DFT results

We ran vdW-DF-C09 on Ti2Ag3Al3 in Pmmm and found that its N(E) within ~0.4 eV of E_F is 0.702 states/eV per atom. We ran r2SCAN-L on neutral Ta_W in TaWMo2 in P4/mmm (32-atom cell, chemical potentials of the pure elements) (remark: doubtful: it includes the strain energy of another functional's geometry) and found that its formation energy is -0.30 eV. We ran r2SCAN on the (10-10) Y3Ir2AgIn3 surface in P-62m (19.7-Å-thick slab) and found that its average nearest-neighbour interatomic distance is 2.833 angstrom, its film thickness t from the outermost nuclear positions is 18.41 angstrom and its separation of the closest pair of atoms is 2.726 angstrom. We ran PBEsol on double perovskite Ba2NiMoO6 and found that its lattice parameter a is 7.979 angstrom, its density is 6.867 g cm⁻³, its average nearest-neighbour interatomic distance is 2.119 angstrom and its mean interatomic distance between barium and its 12 nearest neighbouring atoms is 2.822 angstrom. Measurements on it find a = 8.041 Å (295 K, neutron powder diffraction). We ran PBEsol on Ga6AlSb7 in Cm and found that its computed energy of the lowest unoccupied state relative to the highest occupied state is 0.107 eV. We ran HSE06 on neutral O_i in Mg2HgZn2Se5 in Cm (30 atoms/cell) and found that its computed maximum gap around the Fermi energy is 1.553 eV and its computed energy of the lowest unoccupied state relative to the highest occupied state is 1.553 eV. We ran v2-sregTM on the (110) surface of TaIrSi in Pnma (8.1 Å film) and found that its N(E) within ~0.2 eV of E_F is 0.608 states/eV per atom. We ran HSE06+D3(BJ) on neutral V_S in Pt3TeSSe4 in P3m1 (36-atom cell, chemical potentials of the pure elements) (remark: doubtful: it includes the strain energy of another functional's geometry) and found that its formation energy is 1.96 eV. When Ti_Si in FeSi2 in P4/mmm (1 out of 16) is calculated with TASK, the N(E) within ~0.4 eV of E_F is 0.372 states/eV per atom. We ran PBEsol+DMFT on neutral V_O (site 3 of 8) in ScAlNb2O8 in Cm (36 atoms/cell) and found that its largest screened d-shell local moment in the paramagnetic phase is 1.519 μB and its largest instantaneous d-shell moment m_inst is 1.949 μB. When the (010) RhNi3Si2 surface in Pmc2_1 (13.8-Å-thick slab) is calculated with r2SCAN, the surface energy σ is 2.26 J/m2. When a slab cut parallel to the (11-20) plane of Y2PtTe (thickness: approx. 12 Å, indexing: ordered cell) is calculated with PBEsol, the lattice parameter a is 7.156 angstrom, the cell parameter along the b axis is 7.527 angstrom, the average nearest-neighbour interatomic distance is 2.820 angstrom and the distance between the outermost atomic planes is 10.73 angstrom. We ran PBEsol on the (11-20) MoRu4Co surface in P-6m2 (4.0-Å-thick slab) and found that its surface energy σ is 3.20 J/m2. We ran r2SCAN on the (11-20) Nb2V2CN3 surface in P3m1 (4.3-Å-thick slab) and found that its surface energy σ is 2.78 J/m2. We ran r2SCAN on Ti_Zr in Ba2ScZrO6 in Fm-3m (1 out of 4) and found that its lattice parameter a is 8.340 angstrom, its doped-site bond distance d_avg, averaged over the 6 nearest neighbours is 1.982 angstrom and its change in cell volume per atom is -1.757 %. When Cu4Co2SiGeO10 in Cm is calculated with PBEsol, the total magnetic moment per atom is 0.34 μ_B/atom.